Computed values

[r2SCAN] AlTaTi₂ [#123]: shear modulus = 54.9 GPa, Young's modulus = 143 GPa, Poisson ratio = 0.30, density = 7.42 g/cm³, hydrostatic bulk modulus = 121 GPa, universal anisotropy index = 2.3
[r2SCAN] BiGaO₃ [#14]: shear modulus = 30.9 GPa, Young's modulus = 78.0 GPa, Poisson ratio = 0.26, density = 7.60 g/cm³, hydrostatic bulk modulus = 41.8 GPa, universal anisotropy index = 3.1
[r2SCAN+rVV10] Zn5In2Te8 [I-4m2]: shear modulus = 21.1 GPa, Young's modulus = 54.1 GPa, Poisson ratio = 0.28, density = 5.70 g/cm³, hydrostatic bulk modulus = 41.5 GPa, universal anisotropy index = 0.75
[r2SCAN] CoInPt₆ [#123]: shear modulus = 70.8 GPa, Young's modulus = 193 GPa, Poisson ratio = 0.36, density = 18.2 g/cm³, hydrostatic bulk modulus = 229 GPa, universal anisotropy index = 0.38
[r2SCAN] CrGeMnRu [#216]: shear modulus = 73.8 GPa, Young's modulus = 192 GPa, Poisson ratio = 0.30, density = 8.63 g/cm³, hydrostatic bulk modulus = 164 GPa, universal anisotropy index = 2.1
[r2SCAN] Al₂Cu₃NiZr₂ [#156]: shear modulus = 75.3 GPa, Young's modulus = 192 GPa, Poisson ratio = 0.28, density = 6.69 g/cm³, hydrostatic bulk modulus = 144 GPa, universal anisotropy index = 0.13
[r2SCAN] Ti6Ga2O [Fm-3m]: shear modulus = 60.4 GPa, Young's modulus = 159 GPa, Poisson ratio = 0.32, density = 5.55 g/cm³, hydrostatic bulk modulus = 146 GPa, universal anisotropy index = 2.2
[r2SCAN] AgSrZn₂ [#160]: shear modulus = 19.2 GPa, Young's modulus = 50.4 GPa, Poisson ratio = 0.32, density = 5.75 g/cm³, hydrostatic bulk modulus = 44.2 GPa, universal anisotropy index = 2.1
[r2SCAN+U] brownmillerite-type Ca₂FeMnO₅: shear modulus = 59.4 GPa, Young's modulus = 155 GPa, Poisson ratio = 0.31, density = 4.07 g/cm³, hydrostatic bulk modulus = 134 GPa, universal anisotropy index = 0.20
[r2SCAN] NbPPd₅ [#123]: shear modulus = 47.5 GPa, Young's modulus = 132 GPa, Poisson ratio = 0.38, density = 10.2 g/cm³, hydrostatic bulk modulus = 191 GPa, universal anisotropy index = 0.71
[r2SCAN] AlS₆Ta₃ [#193]: shear modulus = 73.2 GPa, Young's modulus = 179 GPa, Poisson ratio = 0.22, density = 7.28 g/cm³, hydrostatic bulk modulus = 106 GPa, universal anisotropy index = 0.19
[r2SCAN] Al₅Ni₆Ti [#71]: shear modulus = 80.0 GPa, Young's modulus = 208 GPa, Poisson ratio = 0.30, density = 6.16 g/cm³, hydrostatic bulk modulus = 176 GPa, universal anisotropy index = 1.4
[r2SCAN+U] CuFeMg₃₀O₃₂ [#123]: shear modulus = 123 GPa, Young's modulus = 296 GPa, Poisson ratio = 0.21, density = 3.78 g/cm³, hydrostatic bulk modulus = 167 GPa, universal anisotropy index = 0.30
[r2SCAN+U] Co8O2(AsO6)(AsO4)2 [C2/m]: shear modulus = 58.8 GPa, Young's modulus = 154 GPa, Poisson ratio = 0.31, density = 5.41 g/cm³, hydrostatic bulk modulus = 135 GPa, universal anisotropy index = 0.23; vs observed: Co8O2(AsO6)(AsO4)2 (cobalt aerugite, R-3m): density = 5.32 g/cm³ (single crystal, X-ray density)
[r2SCAN] GeO₃Sr [#2]: shear modulus = 26.7 GPa, Young's modulus = 71.2 GPa, Poisson ratio = 0.34, density = 4.59 g/cm³, hydrostatic bulk modulus = 71.6 GPa, universal anisotropy index = 3.1; vs observed: density = 4.47 g/cm³ (triclinic, direct density measurement); GeO3Sr (Pm-3m): bulk modulus = 194 GPa (powder X-ray diffraction in a diamond anvil cell)
[r2SCAN+U] O₄VZn₂ [#74]: shear modulus = 62.6 GPa, Young's modulus = 168 GPa, Poisson ratio = 0.35, density = 5.52 g/cm³, hydrostatic bulk modulus = 181 GPa, universal anisotropy index = 0.61; vs observed: O4VZn2 (Fd-3m): density = 5200 kg/m³
[r2SCAN+rVV10] CrSe₄Ta₄ [#55]: shear modulus = 23.3 GPa, Young's modulus = 57.7 GPa, Poisson ratio = 0.24, density = 8.99 g/cm³, hydrostatic bulk modulus = 23.3 GPa, universal anisotropy index = 5.8
[r2SCAN] AgAuCr2Se4 [P-6m2]: shear modulus = 17.8 GPa, Young's modulus = 48.9 GPa, Poisson ratio = 0.38, density = 6.64 g/cm³, hydrostatic bulk modulus = 58.4 GPa, universal anisotropy index = 11
[r2SCAN] Ba5SrZn4 [P4/mmm]: shear modulus = 12.7 GPa, Young's modulus = 30.8 GPa, Poisson ratio = 0.22, density = 4.41 g/cm³, hydrostatic bulk modulus = 18.0 GPa, universal anisotropy index = 0.04
[r2SCAN+rVV10] AlInTe₄Zn [#82]: shear modulus = 19.7 GPa, Young's modulus = 49.6 GPa, Poisson ratio = 0.26, density = 5.35 g/cm³, hydrostatic bulk modulus = 34.8 GPa, universal anisotropy index = 0.86
[r2SCAN] F₈Pd₂Y [#12]: shear modulus = 17.2 GPa, Young's modulus = 45.2 GPa, Poisson ratio = 0.32, density = 4.72 g/cm³, hydrostatic bulk modulus = 31.6 GPa, universal anisotropy index = 4.4
[r2SCAN+rVV10] Sr2FeIr [R3m]: shear modulus = 12.5 GPa, Young's modulus = 33.0 GPa, Poisson ratio = 0.32, density = 5.63 g/cm³, hydrostatic bulk modulus = 25.9 GPa, universal anisotropy index = 5.1
[r2SCAN] SrAuAl4 [Cmcm]: shear modulus = 48.9 GPa, Young's modulus = 120 GPa, Poisson ratio = 0.22, density = 5.36 g/cm³, hydrostatic bulk modulus = 72.0 GPa, universal anisotropy index = 0.30
[r2SCAN+U] rutile MoO₂: shear modulus = 99.7 GPa, Young's modulus = 263 GPa, Poisson ratio = 0.32, density = 6.13 g/cm³, hydrostatic bulk modulus = 242 GPa, universal anisotropy index = 2.1; vs observed: MoO2 (P21/c): density = 6470 kg/m³ (298 K)